L12 TiZn3 by LDA → electronic density of states near the Fermi level (within about 0.4 eV) 0.711 states/eV per atom
A15 Cr3Si by revPBE+SOC → electronic density of states near the Fermi level (within about 0.4 eV) 0.708 states/eV per atom
ordered Ge0.5Si2.5N4 (I-4), neutral silicon-site vacancy (site 2 of 2), 28-atom cell, μi = μi(pure element) by PBEsol → formation energy 10.47 eV
HfSiO4 (Cmmm), (010) surface, 13.0 Å thin film by r2SCANh → electron affinity χ 5.14 eV
Zr2CN (R-3m), (11-20) surface, 9.8 Å thin film by PBEsol → avg. NN distance rNN 2.216 angstrom, height difference between the highest and lowest nuclei in the film 8.103 angstrom, shortest interatomic distance 2.168 angstrom
ScTaO4 (I41md), neutral O vacancy (next to 2 Sc and 1 Ta), 36-atom cell, from the pure elements by MACE-MPA-0 (machine-learned potential) → formation energy 5.19 eV
ZrCo2 (Fd-3m), scandium at the zirconium position, site fraction 1/8 by PBE → electronic density of states near the Fermi level (within about 0.4 eV) 1.192 states/eV per atom
Zr3Ag (P4/mmm), scandium at the zirconium position (site 1 of 2), -1% equibiaxial strain parallel to (001), Sc doping level 4.17% by PBEsol → lattice parameter a 4.301 angstrom, lattice constant c 4.408 angstrom, average bond length at the dopant site (12 nearest neighbors) 3.072 angstrom, relative change in volume per atom 0.125 %
AlCl3, Se substituting for Cl in a sheet, under +1% of biaxial strain in its plane, 4.17% Se by HSE06@PBE → electron affinity χ 5.61 eV
RuRhAgAl (F-43m), (110) surface, 8.7 Å thin film by PW91 → E_vac − EF 4.70 eV
Li2SrNb2O7 (Cmcm), fluorine at the oxygen position (site 1 of 4), site fraction 1/14 by r2SCAN (remark: doubtful) → cell spin magnetic moment 0.230 μ_B, largest on-site spin moment 0.101 μ_B
1T-PtSe2 (P-3m1), sheet, 1 layer by PBE → electron affinity χ 4.31 eV
AuCuAl4 (I422), (100) surface, 12.3 Å thin film by PBE+D3 (remark: doubtful: it includes the strain energy of another functional's geometry) → surface energy γ 1.53 J m⁻²
HfMoCN (P3m1), (11-20) surface, 7.4 Å thin film by LDA → surface energy γ 3.11 J m⁻²
B2CTe, nanosheet by PBEsol → avg. NN distance rNN 1.791 angstrom, thickness between the outermost atoms 3.108 angstrom, avg. distance from Te to its 3 NNs 2.243 angstrom
hexagonal-diamond Ge, neutral interstitial germanium, supercell of 48 atoms by HSE06 → largest on-site spin moment 0.001 μ_B
Nb3S4 (P6_3/m), neutral sulfur-site vacancy (6-fold site), 28-atom supercell, Nb-rich conditions by PBE → formation energy 1.09 eV
Cd3SeTe2 (P3m1), (11-20) surface, 6.9 Å thin film by HSE06@PBE → electron affinity χ 3.80 eV
PtCu (P-6m2), (11-20) surface, 8.2 Å thin film by PBE → avg. NN distance rNN 2.588 angstrom, height difference between the highest and lowest nuclei in the film 6.712 angstrom, shortest interatomic distance 2.559 angstrom
ordered W0.5Mo0.5C (Imm2) by PBE → electronic density of states near the Fermi level (within about 0.2 eV) 0.185 states/eV per atom, avg. Fermi velocity vF 5.258 10⁵ m/s
Cs3RbCl2Br2 (I4/mmm) by PBE → effective mass of electrons 0.41 m0
PbTe (P6_3/mmc), (010) surface, 7.7 Å thin film by revTPSS → E_vac − E_VBM 4.85 eV; vs measured: PbTe (Fm-3m): ionisation energy = 5 eV (photoemission threshold)
γ-Ge3N4 (Fd-3m), In substituting for Ge (4-fold site), 1 in 12 by r2SCAN → cell spin magnetic moment 0.972 μ_B, largest on-site spin moment 0.109 μ_B
ZnTe, (110) surface, 6.6 Å thin film by HSE06@PBE → E_vac − E_VBM 5.77 eV; vs measured: ionisation energy = 5.76 eV ((110) face)
D03-ordered Fe3Al, (110) surface, 6.1 Å thin film by PBE → magnetization M 1.75 Bohr magnetons per atom
TaVC2 (P4/mmm), (110) surface, 4.3 Å thin film by revPBE+SOC → E_vac − EF 3.35 eV
ferroelectric LiNbO3, tungsten at the niobium position, site fraction 1/8 by PBE (remark: doubtful) → cell spin magnetic moment 0.332 μ_B, largest on-site spin moment 0.139 μ_B
Ge2Si3 (C2/m), (001) surface, 10.7 Å film, hydrogen-capped by r2SCAN → E_vac − E_VBM 5.01 eV
InAl2P3 (Imm2), (010) surface, 5.9 Å thin film by r2SCAN → E_vac − E_VBM 5.79 eV
ordered In0.5Ga0.5Se (R3m), nanosheet, 2-layer-thick film by LDA (remark: doubtful) → electron affinity χ 4.85 eV
CrGe2Se2S (Immm) by PBEsol → calculated Eg 0.00 eV
SnSi5C6 (P3m1), phosphorus at the carbon position (site 1 of 6), site fraction 1/18 by PBE → substitutional energy 1.77 eV